- NaAg2Cl3 [#139]: DFT-LDA mean atomic volume 19.5 Å³ per atom
- ZrTaNbMoS8 [#25]: HSE06+D3(BJ) mean atomic volume 18.6 Å³ per atom
- Pd2Au3Sn2 [#12]: PET-OMat-S (machine-learned potential) mean atomic volume 18.7 Å³ per atom
- MnFe11Ir4 [#221]: DFT (PBEsol) mean atomic volume 12.2 Å³ per atom
- MgAl2Se2S2 [C2]: PET-OMat-S+D3(BJ) (machine-learned potential) mean atomic volume 22.8 Å³ per atom
- ordered KAlSe0.5S1.5 [#1]: r2SCAN meta-GGA mean atomic volume 27.6 Å³ per atom
- Ta2NbWC4 [#160]: PET-OMAD-S (machine-learned potential) mean atomic volume 10.8 Å³ per atom
- K2CdGeO4 [#82]: r2SCAN meta-GGA mean atomic volume 16.6 Å³ per atom
- lithium thiogallate [#122]: WC mean atomic volume 20.1 Å³ per atom; vs expt.: LiGaS2 (Pna21): volume 20.01 Å³/atom (diffraction)
- Au3InSb2 [#139]: r2SCAN+D3(BJ) mean atomic volume 22.7 Å³ per atom
- Fe5Ir7 [Cmmm]: HSEsol (remark: not the ground state) mean atomic volume 13.4 Å³ per atom
- Zr3CP [#63]: r2SCAN meta-GGA mean atomic volume 16.7 Å³ per atom
- Au5Zn2Al2 [C2/m]: DFT (PBEsol) mean atomic volume 16.4 Å³ per atom
- Mo2SSe3 [Pm]: rev-vdW-DF2 mean atomic volume 20.3 Å³ per atom
- Rb4Mg4Bi3As [#107]: HSE06 hybrid DFT mean atomic volume 34.4 Å³ per atom
- TiNbCN [#12]: MACE-MPA-0 (machine-learned potential) mean atomic volume 10.5 Å³ per atom
- Si2GeN4 [#11]: DFT (PBEsol) mean atomic volume 11.1 Å³ per atom
- SrCa2Te3 [#71]: r2SCAN meta-GGA mean atomic volume 34.2 Å³ per atom
- Ca2PdPt5Al4 [#65]: SevenNet-0 (machine-learned potential) mean atomic volume 18.1 Å³ per atom
- Hg2Zn6SeSTe6 [Cm]: DFT (PBEsol) mean atomic volume 27.7 Å³ per atom
- molybdenum sesquisulfide [#11]: DFT (PBEsol) mean atomic volume 15.9 Å³ per atom; vs expt.: volume 16.48 Å³/atom (diffraction)
- silver metaborate [#15]: HSE06 hybrid DFT mean atomic volume 12.6 Å³ per atom
- Sc5Bi4Se [I4/mmm]: MACE-MPA-0 (machine-learned potential) mean atomic volume 26.0 Å³ per atom
- Rh2ZnB [Cmcm]: DFT (PBEsol) mean atomic volume 11.7 Å³ per atom